* triclinic RbGaSi₇Te₁₂ (P1, No. 1): GGA-PBEsol incompressibility 6 GPa
* rhombohedral Ti<sub>4</sub>B<sub>4</sub>CN (R-3m): r²SCAN incompressibility 262 GPa
* orthorhombic LaSc<sub>2</sub>Te<sub>4</sub> (Cmcm): r2SCAN+rVV10 incompressibility 56 GPa
* orthorhombic Sc<sub>2</sub>NbB<sub>5</sub> (Pmma): r²SCAN incompressibility 218 GPa
* rhombohedral K<sub>3</sub>LiBr<sub>4</sub> (R-3c): r2SCAN+rVV10 incompressibility 17 GPa
* trigonal TiAg<sub>7</sub>Cd<sub>3</sub>Al<sub>3</sub>B<sub>4</sub> (P3m1): r²SCAN incompressibility 111 GPa
* cubic NbCoPb (F-43m): r²SCAN incompressibility 157 GPa
* tetragonal Ta<sub>4</sub>CoSi (P4/nbm): r²SCAN incompressibility 222 GPa
* tetragonal AgAlSi<sub>2</sub>As<sub>4</sub> (I-4): r²SCAN incompressibility 76 GPa
* orthorhombic LaZn<sub>2</sub> (Imma): r²SCAN incompressibility 51 GPa
* rhombohedral SnSe (R-3m): r2SCAN+rVV10 incompressibility 28 GPa; vs lab value: SnSe (GeS-type orthorhombic (Phase I), Pnma): bulk modulus = 39.8 GPa (powder, 300 K, EOS fit to synchrotron XRD P-V data)
* O1-NiO<sub>2</sub> (P-3m1): r2SCAN+U incompressibility 64 GPa
* tetragonal AuO (P4<sub>2</sub>/mmc): r²SCAN incompressibility 145 GPa
* trigonal CoMoTe<sub>4</sub> (P3m1): r2SCAN+rVV10 incompressibility 48 GPa
* tetragonal Ru<sub>4</sub>Pd<sub>2</sub>Ag<sub>7</sub>Zn<sub>2</sub>Ge<sub>2</sub>Si (P4/mmm): GGA-PBEsol incompressibility 161 GPa
* triclinic TaV<sub>3</sub>O<sub>10</sub> (P1): r2SCAN+U incompressibility 121 GPa